Calculated properties

Calculations on MgNb₈O₁₄ in Pbam with r²SCAN yield a net moment of 0.0 μB per atom.
With r²SCAN+rVV10, we obtain for Te₄TlV₂ in C2/m (remark: the magnetic order is undecided) a largest atomic moment of 1.96 μB, a magnetisation of 0.00 T, a size of the spin polarisation at Fermi level of 0.00 % and a lead of parallel spins over the best other order of -5 meV per magnetic atom.
With r²SCAN, we obtain for Ba2Zn(PO4)2 in P21/c a density of 4.44 g/cm³, an energy above competing phases of 85 meV/atom and a cohesive energy of 5.44 eV/atom.
Calculations on the (010) surface of Ag₂SSnTe₂ in Cc with r²SCAN yield a surface energy of 0.3 J/m².
Calculations on Nb3VO8 in Cm with r²SCAN+U yield a bulk modulus of 152 GPa.
With r²SCAN, we obtain for an interstitial sulfur atom in N₈SiTi₇ in Fm3̄m a volume that one added S atom takes up of 24.9 Å³ and a change of the cell's net moment with one S atom added of 0.00 μB.
In the lab, CuGaS2 (I-42d) shows a band gap of 2.43 eV (chalcopyrite). With HSE06, we obtain for chalcopyrite copper thiogallate in I4̄2d a theoretical band gap of 2.1 eV.
With r²SCAN+rVV10, we obtain for KPd₃Te₄ in Fmm2 a density of 6.16 g/cm³, an energy above competing phases of 82 meV/atom, a cohesive energy of 3.49 eV/atom and a states at Fermi level of 0.50 per eV per atom.
Calculations on Sc3Ti5N8 in R-3m with r²SCAN+rVV10 yield a shear modulus of 197 GPa and a Young's modulus of 475 GPa.
With r²SCAN+rVV10, we obtain for a neutral In vacancy in InAsSe in Pnma a change of the net moment by a vacancy of 0.00 μB.
Calculations on ordered Rb₁.₅Na₀.₅WO₄ in P3̄m1 with r²SCAN+rVV10 yield a net moment of 0.0 μB per atom.
Calculations on the (301) surface of KN₂W in I4̄2d with r²SCAN+rVV10 yield a work function of 2.0 eV.